First-principles data

MACE-MPA-0+D3(BJ) (machine-learned potential) predicts that tetragonal AlO (P41212) (on the lattice of GaO) has a bulk modulus B of 82 GPa. r2SCAN meta-GGA gives tetragonal Mn4Co3Fe (P4/mmm) (remark: doubtful; without LO-TO splitting) a highest-frequency Γ mode without LO–TO splitting of 313 cm⁻¹. r2SCAN meta-GGA gives trigonal Hg3Zn5S6Se2 (P3m1) a calculated electronic band gap of 0.25 eV. MACE-MPA-0 (machine-learned potential) gives rhombohedral Sc2SbTe (R-3m) a volume per atom of 25.7 A^3/atom. r2SCAN meta-GGA predicts that rhombohedral Pb2CdSnTe4 (R3m) has a calculated electronic band gap of 0.35 eV. PET-MAD-S 1.6 (machine-learned potential) gives rhombohedral Cd3Be5Te8 (R3m) a formation enthalpy of -0.44 eV atom⁻¹. r2SCAN meta-GGA predicts that monoclinic CaSc2SiO6 (Cc) (on the lattice of CaAl2SiO6) (remark: doubtful) has a directional harmonic mean hole mass ⟨1/mh*⟩⁻¹ of 2.197 m0. r2SCAN meta-GGA predicts that cubic LaFeO3 (Pm-3m) has a DOS within ~0.2 eV of EF of 0.299 states/eV per atom, a spin polarization near EF of -34.35 % and a maximum atom-resolved spin moment of 3.721 μB. Measurements on LaFeO3 (orthorhombic perovskite, Pnma) find an ordered moment of 4.6 μB (for Fe). MACE-MPA-0 (machine-learned potential) gives K2Na2CuPdS4 (Cm) a formation enthalpy of -0.80 eV atom⁻¹. r2SCAN meta-GGA gives Zn2SSe (P3m1) a crystal density of 4.750 g/cm³, an average distance from each atom to its closest neighbor of 2.364 Å, a cell parameter a of 3.902 Å, a unit-cell parameter c of 6.409 Å and an average distance from the Zn site to its 4 nearest neighbors of 2.395 Å. r2SCAN meta-GGA gives orthorhombic Y2ScAlN4 (Pmmm) a volume per atom of 12.6 A^3/atom. vdW-DF2 gives BaPtZnGa2 (I-4m2) a calculated electronic band gap of 0.00 eV. DFT-LDA gives tetragonal NbMoTi6 (P4/mmm) a DOS within ~0.2 eV of EF of 1.631 states/eV per atom. DFT (PBEsol) gives orthorhombic Y3Lu3Al2N (Fmm2) a DOS within ~0.2 eV of EF of 0.726 states/eV per atom, a modulus of rigidity (Hill average) of 48.40 GPa, a Young's modulus E in the Hill approximation of 118.1 GPa, a ν_VRH of 0.220, a vL (polycrystal) of 4.388 km/s and a polycrystalline transverse sound velocity of 2.630 km/s. MACE-MPA-0 (machine-learned potential) gives Ir3SiO8 (Immm) (remark: without LO-TO splitting) a highest-frequency Γ mode without LO–TO splitting of 749 cm⁻¹. PET-OMat-S (machine-learned potential) predicts that rhombohedral Sn5SSe3Te (R3m) has a formation enthalpy of -0.40 eV atom⁻¹. DFT (PBEsol) predicts that rhombohedral Fe3Sn2 (R-3m) (at 6 GPa) has a ΔV/V of -4.728 %. HSE06 hybrid DFT gives rhombohedral Mg2Cd2ZnTe5 (R3m) (remark: doubtful: it includes the strain energy of another functional's geometry) a formation enthalpy of -0.57 eV atom⁻¹. WC predicts that trigonal HfTa6Nb2 (P-3m1) has a DOS within ~0.2 eV of EF of 1.361 states/eV per atom. SOGGA predicts that tetragonal CdHgO2 (P4/nmm) has a DOS within ~0.2 eV of EF of 0.138 states/eV per atom. r2SCAN meta-GGA gives NbCo2 (P63/mmc) (-1% uniaxial strain along [0001]) a calculated electronic band gap of 0.00 eV. Experimentally, unstrained NbCo2 (MgCu2 type, Fd-3m) has a band gap of 0 eV (a metal, no gap). DFT (PBEsol) predicts that tetragonal Y2CrPt3Si4 (P-4m2) has a volume per atom of 16.7 A^3/atom. r2SCAN meta-GGA predicts that Mn3Ni5 (Cmmm) (-1% uniaxial strain along [010]) has a DOS within ~0.2 eV of EF of 0.454 states/eV per atom, a spin polarization near EF of -27.71 % and a maximum atom-resolved spin moment of 3.628 μB. r2SCAN meta-GGA gives trigonal Be4Zn2Se5Te (P3m1) (+1% biaxial strain in the (0001) plane) a volume per atom of 20.3 A^3/atom. AM05 predicts that KLa2MnO5 (Immm) (spins parallel) has a volume per atom of 15.2 A^3/atom. DFT-LDA gives Pb4Zn2Se5Te (P-3m1) a DOS within ~0.4 eV of EF of 0.092 states/eV per atom. r2SCAN meta-GGA gives cubic TiTa2Mo (Fm-3m) a bulk modulus B of 194 GPa. WC gives rhombohedral Li2HCl (R-3m) (+3% biaxial strain in the (0001) plane, other dimensions held) a calculated direct band gap of 3.838 eV. rev-vdW-DF2 predicts that orthorhombic PbCdSe2 (Pmmn) has a bulk modulus B of 26 GPa. optB88-vdW predicts that monoclinic Ti2NbSiGe5 (C2) (remark: doubtful: it includes the strain energy of another functional's geometry) has a formation enthalpy of -0.35 eV atom⁻¹. r2SCAN meta-GGA predicts that Mg4SnSiO8 (P3m1) has a volume per atom of 11.2 A^3/atom. PBEsol+U predicts that rhombohedral YCr2AlO6 (R3) (R3 order with 12% unlike pairs) (remark: not the ground state; doubtful: it includes the strain energy of another functional's geometry) has a total energy with respect to the R3 configuration with 100% unlike-atom pairs of -2.824 meV/atom.